Calculated properties

KHTeO3 (space group P-1, No. 2) by MACE-MPA-0 (machine-learned potential) → B_0 11 GPa
V2MoCrN4 (space group P-6m2, No. 187) by HSE → B_0 379 GPa
MnCu4Zn5 (space group P4/mmm) by PET-OMat-S (machine-learned potential) → B_0 108 GPa
Ti4CoCu3 (space group I4mm, No. 107) by SevenNet-l3i5 (machine-learned potential) → B_0 146 GPa
Tl2FeF5 (space group P4/mmm, No. 123) by PET-OMat-S (machine-learned potential) → B_0 25 GPa
LiY2Cu2 (space group P4/mbm, No. 127) by GGA-PBEsol → B_0 59 GPa
Y3PSb2 (space group P-3m1, No. 164) by GGA-PBEsol → B_0 73 GPa
LuPd5Al4 (space group P4/mmm, No. 123) by GGA-PBEsol → B_0 153 GPa
Ti3In5 (space group Cmmm, No. 65) by GGA-PBEsol → B_0 96 GPa
Au4Ni (space group I4/mmm) by MACE-MPA-0 (machine-learned potential) → B_0 140 GPa
cadmium orthogermanate (space group Pbam, No. 55) by GGA-PBEsol → B_0 166 GPa
ordered Hf0.5Ti0.5O2 (space group Cmmm, No. 65), at the lattice parameters of HfGeO4 by GGA-PBEsol → B_0 271 GPa; vs experiment: Hf0.5Ti0.5O2 (columbite-type (alpha-PbO2), disordered cations, Pbcn): bulk modulus = 147 GPa (ceramic, 300 K, high-pressure x-ray diffraction)
Hf4FeZn3 (space group P4/mmm), spins ferromagnetic by GGA-PBEsol → B_0 135 GPa
CoNiPt2 (space group Pmm2, No. 25) by EAM (force field) → B_0 224 GPa
TiSe5 (space group Cmcm) by PET-MAD-S 1.6+D3(BJ) (machine-learned potential) → B_0 28 GPa
PbSn2ZnSe4 (space group P2/m, No. 10) by PET-OMat-S (machine-learned potential) → B_0 50 GPa
Ag5Cu3 (space group I4mm, No. 107) by PET-OMAD-S (machine-learned potential) → B_0 126 GPa
Sc4Co2NiZn (space group R-3m, No. 166) by MACE-MPA-0 (machine-learned potential) → B_0 105 GPa
Pd5AuSn3 (space group P6_3/mcm, No. 193) by HSE → B_0 148 GPa
CrTa4NbSi6 (space group P2/m, No. 10) by r²SCAN → B_0 143 GPa
Pt2Zr2O (space group P4/mmm, No. 123) by GGA-PBEsol → B_0 199 GPa
Mg2In3 (space group R-3m, No. 166) by SevenNet-0 (machine-learned potential) → B_0 39 GPa
MgYCu2 (space group Fm-3m, No. 225) by r²SCAN → B_0 75 GPa
Cs2SiH6 (space group Fm-3m, No. 225) by r²SCAN → B_0 18 GPa
ordered Sr0.8Ba0.2S (space group I4/mmm, No. 139) by r²SCAN → B_0 50 GPa
Ca2MgSi2O7 (space group P-421m) by SevenNet-0 (machine-learned potential) → B_0 84 GPa; vs experiment: bulk modulus = 93.5 GPa (powder, synchrotron X-ray diffraction)
TaHfW2 (space group Fm-3m, No. 225) by r²SCAN → B_0 220 GPa
ZrRuIr2 (space group P4/mmm, No. 123) by GGA-PBEsol → B_0 283 GPa
AgRu7 (space group Fm-3m, No. 225) by N12 → B_0 289 GPa
CuAg4Zn4 (space group I4/mmm, No. 139), at the lattice parameters of AuAg4Zn4 by r²SCAN → B_0 79 GPa
In3AlGa2As3Sb3 (space group P31m, No. 157) by GGA-PBEsol → B_0 54 GPa
NbCu2 (space group I4/mmm) by SG4 → B_0 172 GPa